Q: What does DFT-LDA give for rhombohedral InScO₃ (space group R-3)?
A: The unit-cell edge length a is 5.361 angstrom, the cell length c is 14.19 angstrom, the D_calc is 5.860 g/cm³, the average nearest-neighbor distance is 2.053 angstrom and the shortest interatomic contact is 2.041 angstrom.

Task: estimate the GGA-PBE result for stishovite (silica) (space group P4₂/mnm).
Answer: unit-cell edge length a 4.238 angstrom and cell length c 2.691 angstrom
When it is measured, a = 4.179, c = 2.665 Å (stishovite, 298 K, X-ray diffraction).

Task: estimate the GGA-PBEsol result for D019 Co₃W.
Answer: unit-cell edge length a 5.046 angstrom and cell length c 4.045 angstrom
As measured, Co3W (P63/mmc) has a = 5.13, c = 4.13 Å (Ni3Sn type (D0_19), X-ray diffraction).

Task: estimate the GGA-PBE result for Pb incorporated on the Li sublattice (Pb_Li) in tetragonal AgLiO (space group P-42m) (1 in every 8 substituted).
Answer: unit-cell edge length a 4.628 angstrom, cell length c 8.772 angstrom, mean distance between the dopant and its 2 nearest neighbours 2.307 angstrom and relative variation of the volume per atom 4.342 %

Q: What does GGA-PBE give for I incorporated on the S sublattice (I_S) (next to 1 Hf and 2 Sn) in orthorhombic SnHfS₄ (space group Imma) (1 in every 16 substituted)?
A: The unit-cell edge length a is 7.353 angstrom, the lattice parameter b is 7.590 angstrom, the cell length c is 10.76 angstrom, the mean distance between the dopant and its 3 nearest neighbours is 3.049 angstrom and the relative variation of the volume per atom is 3.843 %.

Task: estimate the DFT-LDA result for rhombohedral ordered Sc₀.₅Al₀.₅N (space group R3m).
Answer: unit-cell edge length a 3.222 angstrom and cell length c 16.06 angstrom

Task: estimate the GGA-PBE result for Al incorporated on the Sn sublattice (Al_Sn) in monoclinic ordered MgSn₀.₅Si₀.₅N₂ (space group C2) (1 in every 4 substituted).
Answer: unit-cell edge length a 10.06 angstrom, lattice parameter b 4.716 angstrom, cell length c 9.323 angstrom, mean distance between the dopant and its 4 nearest neighbours 1.915 angstrom and relative variation of the volume per atom -1.997 %

Q: What does GGA-PBEsol give for trigonal MoTaN₂ (space group P-3m1)?
A: The unit-cell edge length a is 2.864 angstrom, the cell length c is 5.731 angstrom, the D_calc is 12.44 g/cm³, the average nearest-neighbor distance is 2.183 angstrom and the shortest interatomic contact is 2.179 angstrom.

Q: What does GGA-PBE give for trigonal NiMnCs₂I₆ (space group P-3m1)?
A: The unit-cell edge length a is 8.281 angstrom and the cell length c is 6.880 angstrom.

Q: What does GGA-PBEsol give for O incorporated on the N sublattice (O_N) in titanium nitride (1 in every 16 substituted)?
A: The unit-cell edge length a is 4.209 angstrom, the mean distance between the dopant and its 6 nearest neighbours is 2.200 angstrom and the relative variation of the volume per atom is 0.342 %.

Task: estimate the GGA-PBEsol result for Li (space group Fm-3m).
Answer: unit-cell edge length a 4.311 angstrom, D_calc 0.575 g/cm³, average nearest-neighbor distance 3.048 angstrom and shortest interatomic contact 3.048 angstrom
As measured, Li (Fm-3m) has a = 4.379 Å (fcc, 79 K) and a density of 0.5445 g/cm³ (ccp, 78 K).

Task: estimate the GGA-PBE result for Si incorporated on the C sublattice (Si_C) (site 3 of 3) in trigonal Nb₄Ta₂C₃N₃ (space group P3m1) (dopant: Si, 11.1%).
Answer: unit-cell edge length a 3.069 angstrom, cell length c 16.60 angstrom, mean distance between the dopant and its 6 nearest neighbours 2.402 angstrom and relative variation of the volume per atom 2.778 %

Task: estimate the PBE+D3(BJ) result for rhombohedral Sb₂Se₂Te (space group R3m).
Answer: unit-cell edge length a 4.110 angstrom, cell length c 28.56 angstrom, D_calc 6.309 g/cm³, average nearest-neighbor distance 2.910 angstrom and mean spacing of neighbouring layers 9.519 angstrom
When it is measured, a = 4.112, c = 29.495 Å (diffraction).

Q: What does PBE+D3(BJ) give for Mn incorporated on the In sublattice (Mn_In) (site 1 of 2) in trigonal ordered In₀.₅Ga₀.₅Se₀.₇₅Te₀.₂₅ (space group P3m1) (1 in every 8 substituted)?
A: The unit-cell edge length a is 3.977 angstrom, the cell length c is 16.37 angstrom, the mean distance between the dopant and its 4 nearest neighbours is 2.474 angstrom and the relative variation of the volume per atom is -1.431 %.

Task: estimate the PBE+D3(BJ) result for As incorporated on the Te sublattice (As_Te) in hexagonal MoTiS₂Te₂ (space group P-6m2) (1 in every 8 substituted).
Answer: unit-cell edge length a 3.372 angstrom, cell length c 12.42 angstrom, mean distance between the dopant and its 3 nearest neighbours 2.543 angstrom and relative variation of the volume per atom -1.655 %

Q: What does rev-vdW-DF2 give for Fe incorporated on the Mo sublattice (Fe_Mo) in 2H-molybdenum ditelluride (-2% (0001) epitaxial strain, dopant fraction 1/8)?
A: The unit-cell edge length a is 3.463 angstrom, the cell length c is 14.16 angstrom, the mean distance between the dopant and its 6 nearest neighbours is 2.651 angstrom and the relative variation of the volume per atom is -0.379 %.